Simulation summary

Q: What does PBE+D3(BJ) give for WMoS4 [Pm, #6] (biaxially strained by -1% in the (001) plane)?
A: The lowest optical phonon at the zone centre (negative if imaginary) is 152.4 cm⁻¹, the mean electronic relative permittivity is 12.24 and the long-wavelength refractive index (mean over directions) is 3.499.

Q: What does MACE-MPA-0 (machine-learned potential) give for RbLaBi [I4/mmm, #139]?
A: The lowest optical phonon at the zone centre (negative if imaginary) is 45.60 cm⁻¹.

Task: estimate the r2SCAN result for AgInAsCl [P3m1] (+2% biaxial strain in the (0001) plane).
Answer: lowest optical phonon at the zone centre (negative if imaginary) 24.71 cm⁻¹

Q: What does AM05 give for MoN [P-6m2, #187] (at the lattice parameters of NbN)?
A: The lowest optical phonon at the zone centre (negative if imaginary) is 406.7 cm⁻¹.

Task: estimate the PBEsol result for rutile TiO2.
Answer: lowest optical phonon at the zone centre (negative if imaginary) 65.78 cm⁻¹

Task: estimate the PET-OMat-S (machine-learned potential) result for TiAuLi2 [P4/mmm].
Answer: lowest optical phonon at the zone centre (negative if imaginary) 97.91 cm⁻¹

Q: What does PBE give for InAlO3 [P63/mmc]?
A: The lowest optical phonon at the zone centre (negative if imaginary) is 90.58 cm⁻¹.

Task: estimate the r2SCAN+rVV10 result for ZrPdS4 [P2/m, #10].
Answer: lowest optical phonon at the zone centre (negative if imaginary) -76.85 cm⁻¹

Task: estimate the rev-vdW-DF2 result for NbAl [Cmmm, #65].
Answer: lowest optical phonon at the zone centre (negative if imaginary) 160.6 cm⁻¹

Task: estimate the PET-OMat-S (machine-learned potential) result for In6PAs5 [P3m1, #156].
Answer: lowest optical phonon at the zone centre (negative if imaginary) 28.45 cm⁻¹

Q: What does PET-OMat-S (machine-learned potential) give for CoNiC2O6 [R-3, #148]?
A: The lowest optical phonon at the zone centre (negative if imaginary) is 197.0 cm⁻¹.

Q: What does LDA give for PbTiO3 [P4mm, #99] (biaxially strained by +1.2% in the (100) plane)?
A: The lowest optical phonon at the zone centre (negative if imaginary) is 66.72 cm⁻¹, the mean electronic relative permittivity is 7.456 and the long-wavelength refractive index (mean over directions) is 2.731.
In experiments on unstrained PbTiO3 (P4mm), the electronic permittivity is 7 (300 K) and the refractive index is 2.668 (ceramic, at 633 nm, 300 K, ellipsometry).